Calculated properties

When the (10-14) face of GdZnGe (P6_3/mmc) is calculated with r²SCAN, the surface energy σ is 1.17 J m⁻².
We ran r²SCAN on Ca3GaN3 (P2_1/c) and found that its volume is 14.8 Å^3/atom.
We ran r²SCAN on the (2 1 1) face of MgNi2P (Pnma) (no spin) and found that its electron work function is 4.24 eV.
When the (301) surface of LiAu2Si (Pnma) is calculated with r²SCAN, the electron work function is 4.43 eV.
We ran GGA-PBEsol on the (1 1 6) face of BaRh2Sn2 (I4/mmm) and found that its electron work function is 3.61 eV.
When the (1 1 0) face of CrAu4 (I4/m) is calculated with r²SCAN, the electron work function is 4.89 eV.
When CuInOS (C2/m) is calculated with r²SCAN, the elastic shear modulus is 21 GPa and the tensile modulus is 60 GPa.
We ran the study of doping limits (r2SCAN, against HSE06's band edges) on InS (Pnnm) and found that its n-type dopability limit below the conduction-band minimum (CBM) is -0.21 eV and its p-type doping limit above the VBM is 0.36 eV.
When the (0 1 0) face of Ti2MoC2 (C2/m) is calculated with r²SCAN, the surface energy σ is 1.93 J m⁻².
We ran r2SCAN+rVV10 on Sr3AlAs3 (Cmce) and found that its volume is 28.4 Å^3/atom. When it is measured, the volume is 28.48 Å³/atom (200 K, diffraction).
When RhZr4N3 (P6_3/mmc) is calculated with r²SCAN, the formation energy is -1.57 eV/atom.
When silver chromium diselenide (R3m) is calculated with r2SCAN+rVV10, the density ρ is 6.33 g/cm3, the ΔE vs. competing phases is 1 meV atom⁻¹ and the crystal binding energy relative to isolated atoms is 3.65 eV/atom.
We ran r²SCAN on the (1 0 1) face of Pb8Zr4Ti3SnO24 (I4mm) (remark: perhaps lowered by a distortion) and found that its surface energy σ is 1.01 J m⁻².
We ran r²SCAN on the (110) surface of RhGe32Si31 (P-43m) and found that its surface energy σ is 1.37 J m⁻².
We ran r²SCAN on the (1 1 0) face of wurtzite-derived orthorhombic zinc tin nitride (Pna2_1) and found that its surface energy σ is 1.56 J m⁻².
We ran r²SCAN on Fe3Ir13 (Im-3m) and found that its density ρ is 19.89 g/cm3, its ΔE vs. competing phases is 20 meV atom⁻¹, its crystal binding energy relative to isolated atoms is 6.73 eV/atom and its DOS at E_F is 0.80 per eV per atom.